Calculated properties

At the r2SCAN+rVV10 level, orthorhombic GeS (Pnma) shows a D_calc of 4.12 g/cm^3, a signed distance to the hull of all other phases (positive above) of 20 meV atom⁻¹ and an energy of cohesion of 3.85 eV per atom. When it is measured, the density is 4.24 g/cm³ (orthorhombic, single crystal, calculated from X-ray cell) and the cohesive energy is 715 kJ/mol (heats of formation).
At the r2SCAN+rVV10 level, the Au-In-Pb compound Au₃InPb (P3̄m1) shows a D_calc of 13.54 g/cm^3, an energy of cohesion of 3.53 eV per atom and a N(EF) of 0.319 per eV per atom.
At the DFT-PBE level, the (211) face of Th-Pt compound ThPt (Pm3̄m) shows a work function φ of 3.0 eV.
At the DFT-r2SCAN level, minrecordite CaZn(CO₃)₂ shows a net spin moment of 0.0 μ_B/atom.
According to DFT-r2SCAN, the iron cadmium aluminum boride Fe₃CdAlB₃ (Cmcm) (remark: the magnetic order is undecided) has a net spin moment of 0.0 μ_B/atom.
According to DFT-r2SCAN, UPt3Ge (P4mm) has a ΔHf of -0.8 eV per atom.
At the optB86b-vdW level, Tl3GaS3 (P-1) shows a volume of 27 Å³ per atom.
At the DFT-PBEsol level, Tl in Cu at 500 °C and −0.5 GPa (remark: positive pressure is hydrostatic tension) shows an activation barrier for impurity exchange with a neighbouring vacancy of 0.296 eV, a lattice relaxation volume of the solute of 11.5 Å3 and an effective attempt frequency of 2.31 THz.
At the r2SCAN+rVV10 level, the K-La-Pt compound KLaPt₄ (P6₃mc) shows a volume of 20 Å³ per atom.
According to DFT-r2SCAN, the Y-Co-Ga compound YCoGa (Pnma) has a ΔHf of -0.5 eV per atom.
At the DFT-r2SCAN level, α-BaAl₂Ge₂(100) surface shows a specific surface energy of 0.8 J/m^2.
At the DFT-r2SCAN level, the Re-Mn-Rh compound ReMn₂Rh₃ (P4/mmm) shows a D_calc of 12.04 g/cm^3, a signed distance to the hull of all other phases (positive above) of 13 meV atom⁻¹, an energy of cohesion of 5.39 eV per atom and a N(EF) of 0.60 per eV per atom.
According to DFT-PBE, the (111) surface of Pa3U (Pm-3m) has a work function φ of 3.4 eV.
According to DFT-HSE06, ThNCl (P4/nmm) has a calculated bandgap of 3.6 eV. As measured, ThNCl (P4/nmm) has a band gap of 3.79 eV (UV-vis diffuse reflectance).
According to DFT-PBE, the Ba-Y-Pb compound BaYPb (P4/nmm) has a ΔHf of -0.5 eV per atom.
At the HSE06 with spin-orbit coupling level, the magnesium molybdenum oxide MgMoO₃ (C2/m) shows a calculated bandgap of 0.5 eV.
At the the study of doping limits (r2SCAN+rVV10, against HSE06's band edges) level, the lithium barium strontium antimonide Li₂BaSrSb₂ (Pmn2₁) shows a p-type doping limit relative to the valence band maximum of -0.82 eV and an n-type Fermi-level limit below EC of -0.41 eV.
According to DD-RSH-CAM, with the vacuum from r2SCAN+rVV10, the (100) face of cadmium indium sulfide CdIn₂S₄ (I4̄) has an ionisation energy (DD-RSH-CAM) of 8.04 eV and an EA (DD-RSH-CAM) of 4.93 eV.
At the DFT-r2SCAN level, TlPO₄ (Pnma) shows a volume of 13 Å³ per atom. When TlPO4 (Cmcm) is measured, the volume is 12.73 Å³/atom (diffraction).
According to our DFT code (PBE-D4), chabazite-type SiO₂ with 4 bridging CF₂ groups has a bulk modulus of 31.1 GPa, a static permittivity of 3.26 and a D_calc of 1.83 g/cm^3.
At the DFT-r2SCAN level, KLiSiF₆ (F4̄3m) shows a ΔHf of -3.4 eV per atom.
At the VASP (PBEsol with hybrid band edges) level, BAs, doped with 10^18.45 cm⁻³ Be, grown at 900 °C with anion share 1 shows a common logarithm of the number of holes per cubic centimeter of 18.31 and a chemical potential excess over saturation of -0.368 eV.
According to r2SCAN+rVV10, against HSE06's band edges, interstitial H in RbSnBr3 (Pna21) has a position of the defect's donor level below E_CBM of 1.60 eV, an acceptor ionization energy ΔEA from the valence band edge of 0.11 eV and a deepest defect level measured from the nearest band edge of 0.11 eV.
According to DFT-PBE, the strontium palladium phosphide SrPd₂P₂ (I4/mmm) has a D_calc of 6.71 g/cm^3, a signed distance to the hull of all other phases (positive above) of -5 meV atom⁻¹, an energy of cohesion of 4.04 eV per atom and a N(EF) of 0.39 per eV per atom.
At the DFT code (PBE-D3) level, Ti(NMe2)4, 150 °C shows a ΔE of reaction on oxide of -0.97 eV, a common logarithm of the selectivity for the oxide surface of 3.97 and a decimal logarithm of the fractional coverage on the more slowly coated surface of -2.27.
According to r2SCAN+rVV10, the thorium telluride ThTe₃ (P2₁/m) has a ΔHf of -1.1 eV per atom.
According to HSE06+D3, the thallium zinc selenide Tl₂ZnSe₂ (P4̄m2) has a volume of 26 Å³ per atom.
At the r2SCAN+rVV10, against HSE06's band edges level, interstitial H in CdSc2Se4 (Fd-3m) shows a deepest defect level measured from the nearest band edge of 0.04 eV, a position of the defect's donor level below E_CBM of 0.04 eV and an acceptor level of interstitial hydrogen above the valence-band maximum of 1.31 eV.
At the r2SCAN+rVV10 level, the (010) face of Ba-Bi compound BaBi₂ (Cmcm) (another cut) shows a specific surface energy of 0.8 J/m^2.
According to DFT-r2SCAN, the samarium cobalt germanide SmCo₂Ge₂ (I4/mmm) (remark: 4f levels left out) has a calculated bandgap of 0.0 eV.
At the VASP (RPBE) level, Pt3Ag/Co/Ru(0001), 200 °C shows a minimum exchange energy with the second layer of 0.46 eV, a frequency of the M–CO stretching mode for atop-bound CO of 441 cm^-1, a C–O stretching frequency of atop CO of 2053 cm^-1, a temperature for thermal desorption of 232 K and a degree of surface coverage by CO of 0.00 ML.
According to r2SCAN+rVV10, the (100) face of zirconium nitride Zr₇N₈ (Fm3̄m) has a specific surface energy of 1.7 J/m^2.